Simulation summary

With DD-RSH-CAM, we obtain for substitutional Al on the Pb site in Sr2CaPbS4 in P2/m, no. 10 (16.7% Al substitution) a calculated largest eigenvalue gap in the neighborhood of the Fermi level of 1.555 eV, a calculated E_LUMO − E_HOMO of 1.323 eV, a M_tot per cell of 1 μB and a largest on-site spin moment of 0.316 μB. Experiment gives undoped NaNbO3 (orthorhombic perovskite, Pbcm) a band gap of 3.45 eV. With HSE12, we obtain for a neutral F interstitial in N-phase sodium niobium oxide (periodic cell with 40 atoms) a calculated largest eigenvalue gap in the neighborhood of the Fermi level of 3.925 eV, a calculated E_LUMO − E_HOMO of 3.925 eV, a M_tot per cell of 1 μB and a largest on-site spin moment of 0.561 μB. As measured, MgZn2O3 (alloy, P63mc) has a band gap of 3.99 eV (film, optical transmission). With MS-PBEl, we obtain for substitutional Cd on the Zn site (site 2 of 2) in MgZn2O3 in P2_1/m, no. 11 (1 in every 8 substituted) a calculated largest eigenvalue gap in the neighborhood of the Fermi level of 1.812 eV and a calculated E_LUMO − E_HOMO of 1.812 eV. Experimentally, ZnTe (P63mc) has a band gap of 2.3 eV (nanostructure, micro-photoluminescence of single nanowires at room temperature). Calculations on substitutional Ni on the Zn site in wurtzite zinc telluride (1 in every 18 substituted) with DFT (r2SCAN) (remark: doubtful: the run may have ended in a false, metastable or unconverged electronic or spin state) yield a calculated largest eigenvalue gap in the neighborhood of the Fermi level of 1.026 eV and a calculated E_LUMO − E_HOMO of 0.000 eV. With DFT-PBEsol, we obtain for a neutral vacant Hf site (site 2 of 2) in Pb3Hf2SnO9 in P3m1, no. 156 (periodic cell with 30 atoms) (remark: doubtful: the moment doesn't fit the electron count, so bands are partly filled on this k-mesh) a calculated largest eigenvalue gap in the neighborhood of the Fermi level of 2.441 eV and a calculated E_LUMO − E_HOMO of 0.000 eV. In experiments on undoped SiO2 (quartz, P3121), the band gap is 9.0 eV (approximate). Calculations on Se substituting for Si (site 4 of 4) in SiO2 in C2 (12.5% Se) with DFT-PBEsol yield a calculated largest eigenvalue gap in the neighborhood of the Fermi level of 3.997 eV and a calculated E_LUMO − E_HOMO of 3.997 eV. With DD-r²SCANH, we obtain for substitutional Mo on the Te site (site 2 of 5) in Ga7Te10 in R32, no. 155 (1 in every 20 substituted) a calculated largest eigenvalue gap in the neighborhood of the Fermi level of 1.504 eV, a calculated E_LUMO − E_HOMO of 1.504 eV, a M_tot per cell of 4 μB and a largest on-site spin moment of 3.442 μB. Calculations on a neutral vacant Cl site (1-fold site) in manganese(IV) chloride (MnCl4) in P2/c, no. 13 (periodic cell with 30 atoms) with mBEEF yield a calculated largest eigenvalue gap in the neighborhood of the Fermi level of 1.002 eV and a calculated E_LUMO − E_HOMO of 1.002 eV. Calculations on Sr substituting for Ba in BaN6 in P21/m (1 in 4) with DFT-PBEsol yield a calculated largest eigenvalue gap in the neighborhood of the Fermi level of 3.821 eV and a calculated E_LUMO − E_HOMO of 3.821 eV. With hybrid DFT (HSE06), we obtain for Bi substituting for Cd (site 1 of 3) in Cd3Hg5Se8 in Pm (1 in 6) a calculated largest eigenvalue gap in the neighborhood of the Fermi level of 0.330 eV and a calculated E_LUMO − E_HOMO of 0.000 eV. Calculations on HfZrSn2S8 in C2/m with hybrid DFT (HSE06) yield a calculated largest eigenvalue gap in the neighborhood of the Fermi level of 1.184 eV and a calculated E_LUMO − E_HOMO of 1.184 eV. With HSE12, we obtain for In5GaP2Sb4 in Pmm2 a calculated largest eigenvalue gap in the neighborhood of the Fermi level of 0.566 eV and a calculated E_LUMO − E_HOMO of 0.566 eV. When undoped GaS (P63/mmc) is measured, the band gap is 2.5 eV. With DFT (LDA), we obtain for Zr substituting for Ga in β-GaS in P63/mmc (1 in 16) a calculated largest eigenvalue gap in the neighborhood of the Fermi level of 0.887 eV and a calculated E_LUMO − E_HOMO of 0.000 eV. With DFT (LDA), we obtain for substitutional S on the Se site (next to 3 Na, 2 Sc and 1 Y) in Na2YScSe4 in P2/m, no. 10 (6.25% S substitution) a calculated largest eigenvalue gap in the neighborhood of the Fermi level of 1.439 eV and a calculated E_LUMO − E_HOMO of 1.439 eV. Calculations on BaYCuS3 in Cmcm, no. 63 with HSE12s yield a calculated largest eigenvalue gap in the neighborhood of the Fermi level of 2.241 eV and a calculated E_LUMO − E_HOMO of 2.241 eV. With B3LYP, we obtain for a neutral vacant C site (site 2 of 3) in Si6C5Ge in C222, no. 21 (periodic cell with 72 atoms) a calculated largest eigenvalue gap in the neighborhood of the Fermi level of 1.381 eV and a calculated E_LUMO − E_HOMO of 1.381 eV. Calculations on substitutional Cl on the S site (site 1 of 2) in HgZn5S4Te2 in R3, no. 146 (1 in every 8 substituted) with DD-r²SCANH yield a calculated largest eigenvalue gap in the neighborhood of the Fermi level of 0.641 eV, a calculated E_LUMO − E_HOMO of 0.564 eV, a M_tot per cell of 1 μB and a largest on-site spin moment of 0.307 μB. With LDA+U, we obtain for Ca3PBr3 in Pm-3m a calculated largest eigenvalue gap in the neighborhood of the Fermi level of 1.479 eV and a calculated E_LUMO − E_HOMO of 1.479 eV. Calculations on a neutral Pt-on-S antisite (site 1 of 2) in SnPt3S4Se4 in P-3m1 (36-atom cell) with HSE06+D3(BJ) yield a calculated largest eigenvalue gap in the neighborhood of the Fermi level of 0.884 eV and a calculated E_LUMO − E_HOMO of 0.884 eV. With HSE06+SOC, we obtain for a neutral vacant Cl site in Rb2PdBr4Cl2 in I4/mmm, no. 139 (periodic cell with 36 atoms) a calculated largest eigenvalue gap in the neighborhood of the Fermi level of 1.282 eV, a calculated E_LUMO − E_HOMO of 1.282 eV, a M_tot per cell of 0.987 μB, a largest on-site spin moment of 0.507 μB and a largest orbital moment magnitude on any atom of 0.014 μB. With PBE0, we obtain for substitutional Hf on the Zr site in zirconium orthogermanate (ZrGeO4) in C2/c, no. 15 (1 in every 4 substituted) a calculated largest eigenvalue gap in the neighborhood of the Fermi level of 6.600 eV and a calculated E_LUMO − E_HOMO of 6.600 eV. Calculations on a neutral vacant Se site (next to 3 Cd and 1 Mg) in ordered Mg0.4Cd0.6S0.2Se0.8 in Imm2, no. 44 (periodic cell with 30 atoms) with DFT-PBEsol (remark: doubtful: it relaxed to a cell whose proportions differ from the given one's by over 8%) yield a calculated largest eigenvalue gap in the neighborhood of the Fermi level of 1.712 eV and a calculated E_LUMO − E_HOMO of 1.712 eV. Calculations on Rb3ZnH5 in I4/mcm, no. 140 with HISS yield a calculated largest eigenvalue gap in the neighborhood of the Fermi level of 4.764 eV and a calculated E_LUMO − E_HOMO of 4.764 eV. Calculations on WMoSSe3 in Pmm2 with HSE06+D3(BJ) yield a calculated largest eigenvalue gap in the neighborhood of the Fermi level of 1.188 eV and a calculated E_LUMO − E_HOMO of 1.188 eV.